Crystal, Symmetry, System, Functional, Remark, Result, lab value
Mg5CdTe6, No. 5, -, DFT-LDA, -, computed width of the largest electronic gap close to EF 0.328 eV; computed energy gap between occupied and unoccupied states 0.328 eV, -
Pt2Ti2GeSi, No. 160, -, PBEsol0, -, computed width of the largest electronic gap close to EF 2.394 eV; computed energy gap between occupied and unoccupied states 2.394 eV, -
Ge5SiN8, No. 166, "neutral O in an interstitial position, supercell size: 28 atoms", DFT (PBE), -, computed width of the largest electronic gap close to EF 1.265 eV; computed energy gap between occupied and unoccupied states 1.265 eV, -
Ta2ScYO8, No. 3, "neutral O-site vacancy (next to 1 Sc, 1 Ta and 1 Y), supercell size: 24 atoms", DFT-LDA, -, computed width of the largest electronic gap close to EF 2.986 eV; computed energy gap between occupied and unoccupied states 0.710 eV, -
actinium(III) chloride, No. 176, "Sr dopant on an Ac site, 16.7% Sr substitution", r²SCAN+D3(BJ)-ATM, "doubtful: the cells may be in different spin or electronic states, so their differences needn't come from the stated change", computed width of the largest electronic gap close to EF 5.708 eV, -
Ga2Cu2S3Se, No. 5, "Pd dopant on a Cu site, 12.5% Pd substitution", DFT (PBE), -, computed width of the largest electronic gap close to EF 0.632 eV; computed energy gap between occupied and unoccupied states 0.000 eV, "undoped CuGaS1.5Se0.5 (alloy, I-42d): band gap = 2.29 eV (experimental value quoted from Samanta)"
GaInP2, No. 31, at a (001) biaxial strain of -2.25%, HSE06 hybrid DFT, -, computed width of the largest electronic gap close to EF 1.716 eV; computed energy gap between occupied and unoccupied states 1.716 eV, "unstrained GaInP2 (alloy, F-43m): band gap = 1.9 eV (295 K)"
NbScSr2O6, No. 87, "neutral O-site vacancy (6-fold site), supercell size: 30 atoms", DFT-LDA, -, computed width of the largest electronic gap close to EF 2.441 eV; computed energy gap between occupied and unoccupied states 0.000 eV, -
lithium fluoride, No. 225, "neutral Li-site vacancy, supercell size: 54 atoms", r2SCAN meta-GGA, -, computed width of the largest electronic gap close to EF 9.713 eV; computed energy gap between occupied and unoccupied states 0.000 eV, "undoped LiF (Fm-3m): band gap = 13.7 eV (single crystal, optical absorption)"
scandium orthotantalate, No. 65, -, DFT (PBEsol), -, computed width of the largest electronic gap close to EF 2.466 eV; computed energy gap between occupied and unoccupied states 2.466 eV, -
SnSiC2, No. 156, -, DFT (PBE), -, computed width of the largest electronic gap close to EF 1.060 eV; computed energy gap between occupied and unoccupied states 1.060 eV, -
B1 strontium monosulfide, -, "Cl dopant on a S site, 1 in every 16 substituted", DFT (PBE), -, computed width of the largest electronic gap close to EF 2.540 eV; computed energy gap between occupied and unoccupied states 0.000 eV, undoped SrS (Fm-3m): band gap = 4.1 eV